First-principles data

fluorite CeO2
functional: SevenNet-l3i5 (machine-learned potential)
volume: 13.6 Å³/atom
measured: volume = 13.19 Å³/atom (295 K, diffraction)

zincblende HfC (F-43m, No. 216)
functional: PET-MAD-S 1.6+D3(BJ) (machine-learned potential)
volume: 15.7 Å³/atom

rhombohedral Ga1 In1 P2 (R-3m, No. 166)
functional: GGA-PBEsol
volume: 18.4 Å³/atom

trigonal Ga1 H1 Si1 Sr1 (P3m1, No. 156)
functional: LDA
volume: 17.4 Å³/atom
measured: volume = 19.00 Å³/atom (diffraction)

full-Heusler TiNi2Sn, pressure: 6 GPa
functional: GGA-PBEsol
volume: 13.3 Å³/atom
measured: TiNi2Sn (Fm-3m) at ambient pressure: volume = 14.11 Å³/atom (diffraction)

trigonal In1 N2 Sc1 (P3m1, No. 156)
functional: MACE-MPA-0 (machine-learned potential)
volume: 15.2 Å³/atom

Ga1 Sb1, +1.5% (110) biaxial strain
functional: LAK
volume: 31.4 Å³/atom

CaWO4 (I41/amd)
functional: GGA-PBEsol
volume: 15.0 Å³/atom
measured: CaWO4 (I41/a): volume = 13.02 Å³/atom (298 K, diffraction)

C49 TiSi2 (Cmcm)
functional: LAK
volume: 14.3 Å³/atom
measured: TiSi2 (Fddd): volume = 14.14 Å³/atom (diffraction)

cubic Ga6 Y1 (Pm-3m, No. 221)
functional: GGA-PBE
volume: 30.1 Å³/atom
measured: Ga6 Y1 (P4/nbm): volume = 19.07 Å³/atom (diffraction)

CrB-type CaSi, pressure: 2 GPa
functional: GGA-PBE
volume: 23.0 Å³/atom
measured: CaSi (Cmcm) at ambient pressure: volume = 24.22 Å³/atom (diffraction)

tetragonal Al1 Ga1 P2 (P-4m2, No. 115)
functional: PET-OMAD-S (machine-learned potential)
volume: 20.3 Å³/atom

zinc-blende CdTe (F-43m), +0.8% uniaxial strain along [110]
functional: r2SCAN+D3(BJ)
volume: 34.8 Å³/atom
measured: unstrained CdTe (F-43m): volume = 34.01 Å³/atom (diffraction)

Ga2BAs2Sb (I-4m2)
functional: MACE-MPA-0 (machine-learned potential)
volume: 21.6 Å³/atom

rock-salt ZrN (Fm-3m), -2.25% biaxial strain in the (001) plane
functional: r²SCAN
volume: 11.6 Å³/atom
measured: unstrained ZrN (Fm-3m): volume = 11.99 Å³/atom (diffraction)

cubic Rb2Se
functional: GGA-PBEsol
volume: 41.7 Å³/atom
measured: volume = 42.97 Å³/atom (diffraction)

trigonal C4 Si3 Ta1 (P3m1, No. 156)
functional: LDA
volume: 11.1 Å³/atom

D022 TiAl3 (I4/mmm), +0.8% uniaxial strain along [001]
functional: r²SCAN
volume: 15.7 Å³/atom

trigonal Al2 N3 Sc1 (P3m1, No. 156)
functional: GGA-PBEsol
volume: 11.7 Å³/atom

IrO2 (P42/mnm)
functional: PET-OMAD-S (machine-learned potential)
volume: 10.5 Å³/atom
measured: volume = 10.68 Å³/atom (diffraction)

tetragonal Cd1 Se2 Zn1 (P-4m2, No. 115), under uniaxial strain of -2% in the [001] direction
functional: PBE+D3(BJ)
volume: 25.3 Å³/atom

cubic Cu3 Pt1 (Pm-3m, No. 221), pressure: 1.5 GPa
functional: MEAM (force field)
volume: 12.6 Å³/atom

L12 YPd3
functional: GGA-PBEsol
volume: 16.7 Å³/atom
measured: volume = 16.83 Å³/atom (diffraction)

Cu3Au-type Pt3In, -1.5% (001) biaxial strain
functional: MACE-MPA-0 (machine-learned potential)
volume: 16.5 Å³/atom
measured: unstrained Pt3In (Pm-3m): volume = 15.86 Å³/atom (diffraction)

BeO (P42/mnm)
functional: PET-OMat-S (machine-learned potential)
volume: 7.3 Å³/atom
measured: volume = 6.97 Å³/atom (diffraction)

moissanite-6H (SiC), +2.4% (11-20) biaxial strain
functional: MEAM (force field)
volume: 10.7 Å³/atom
measured: unstrained SiC (6-layer polytype, P63mc): volume = 10.36 Å³/atom (diffraction)

cubic Ca1 Si2 (Fm-3m, No. 225)
functional: GGA-PBEsol
volume: 23.0 Å³/atom
measured: Ca1 Si2 (P-3m1): volume = 22.25 Å³/atom (diffraction)

B2 RhIn
functional: LDA
volume: 15.9 Å³/atom
measured: volume = 16.32 Å³/atom (diffraction)

cubic Ta1 V1 (Pm-3m, No. 221)
functional: LDA
volume: 14.8 Å³/atom

B1 NaBr
functional: GGA-PBE
volume: 27.6 Å³/atom
measured: volume = 26.64 Å³/atom (diffraction)

hexagonal Sb1 Ti3 (P6_3/mmc, No. 194)
functional: GGA-PBEsol
volume: 17.1 Å³/atom
measured: Sb1 Ti3 (Pm-3n): volume = 17.76 Å³/atom (diffraction)

hexagonal Ir1 Li1 (P-6m2, No. 187)
functional: PET-OMAD-S (machine-learned potential)
volume: 13.1 Å³/atom
measured: volume = 13.36 Å³/atom (diffraction)